First-principles data

compound; symmetry; case; experiment; method; remark; volume [Å³/atom]
Cs2Sn2Cl3Br3; Pmmm; -; -; PBE; -; 38.1
LiMg₁₄SbO₁₆; P4/mmm; -; -; SevenNet-l3i5 (machine-learned potential); -; 10.1
InAlN₂; Pmn2₁; -; -; SevenNet-l3i5+D3(BJ) (machine-learned potential); -; 12.8
Na₂CdSnS₄; I4̄2m; -; -; MACE-MPA-0 (machine-learned potential); -; 23.3
FePd; Pm3̄m; at 4.5 GPa; -; PET-OMat-S (machine-learned potential); not the ground state; 13.1
antifluorite Li₂Te; Fm3̄m; -; volume = 22.93 Å³/atom (diffraction); PET-OMAD-S+D3(BJ) (machine-learned potential); -; 20.8
wurtzite AlSb; -; -2.25% uniaxial strain along [0001]; unstrained AlSb (F-43m): volume = 28.86 Å³/atom (diffraction); RPBE+D3; -; 29.2
stannite Cu₂CdSnSe₄; I4̄2m; -; volume = 24.26 Å³/atom (diffraction); PBEsol; -; 24.0
Ba₄PbTi₅O₁₅; P4/mmm; +0.75% biaxial strain in the (001) plane; -; PBE; -; 13.0
TaNbCN; P3m1; +1% uniaxial strain along [1-100]; -; PET-OMAD-S (machine-learned potential); -; 11.0
TaRu; P4/mmm; -; volume = 15.96 Å³/atom (diffraction); PW91; -; 16.1
YScIn₂N₄; P1; -; -; LDA; -; 12.4
AuBiF₄; Cmmm; -; -; PBE+D3(BJ); -; 19.4
Ga3AlO6; Cm; +1% uniaxial strain along [010]; -; PET-MAD-S 1.6+D3(BJ) (machine-learned potential); -; 10.1
LuAg₂GaO₄; P1̄; P-1 order; -; PBE; -; 14.1
WMo₃S₈; Pmm2; -2.4% biaxial strain in the (010) plane; -; PET-OMat-S+D3(BJ) (machine-learned potential); -; 16.9